Formula, Space group, System, Theory, Calculated band gap [eV], expt.
NbPt2Si3, "Pmc2_1, orthorhombic", -, r²SCAN, 0.00, -
ordered InSb0.75P0.25, "P-43m, cubic", -, PBE+D3(BJ), 0.00, -
ordered Hf0.6Ti0.4N, "R-3m, rhombohedral", -1.6% (0001) biaxial strain, GGA-PBE, 0.00, -
WMoRu6, P-6m2, -, PW91, 0.00, -
ordered Hf0.25Zr0.75O2, "Pmmm, orthorhombic", -, HSE, 4.99, -
BN, "P-6m2, hexagonal", -, HSE03, 5.39, optical gap = 6.04 eV (deep-UV cryogenic micro-photoluminescence of the exciton)
zinc-blende AlAs, -, -, HSE06@PBE, 2.14, "band gap = 2.16 eV (cubic, indirect)"
GaIn2N4Y, "Pm, monoclinic", under 3 GPa, HSE06@PBE, 1.74, -
CoO6RuSb2, "P4mm, tetragonal", -, LDA, 0.00, -
CsCu2Br3, Cmcm, at 3 GPa, vdW-DF2, 1.69, "CsCu2Br3 (Cmcm) at ambient pressure: optical gap = 3.89 eV (powder, photoluminescence excitation peak at room temperature)"
BaS3Sn, "P6_3/mmc, hexagonal", -, HSE03, 1.02, -
HfO8Si3, "Fmm2, orthorhombic", -, GGA-PBE, 4.83, -